SnSc2S [R-3m, rhombohedral]
functional: PET-MAD-S 1.6 (machine-learned potential)
cell volume per atom: 21 Å3/atom

B1 TaC
functional: rev-vdW-DF2
bulk modulus K: 335 GPa
expt.: bulk modulus 344 GPa (room-temperature experiment of Brown et al. 1966)

ZnRuY2B [P4/mmm, tetragonal]
functional: r2SCAN-L
calculated energy band gap: 0.0 eV

ordered HfTa0.5Nb0.5Si [Pma2, orthorhombic], (1+1) SL
functional: PET-MAD-S 1.6 (machine-learned potential)
bulk modulus K: 153 GPa

ZrHf2GeN4O2 [P4mm, tetragonal], (1+1) SL
functional: PBEsol
DOS within ~0.4 eV of EF: 0.059 states/eV per atom

KErO2 [R-3m]
functional: MS-B86bl
calculated energy band gap: 1.8 eV

Al3Pt2 [P-3m1, trigonal]
functional: HSE06
DOS within ~0.4 eV of EF: 0.153 states/eV per atom

YCrO4 [I41/amd]
functional: r²SCAN
DOS within ~0.4 eV of EF: 0.369 states/eV per atom
spin polarisation of the electronic states near the Fermi level: 99.96 %
maximum local spin moment: 1.023 Bohr magnetons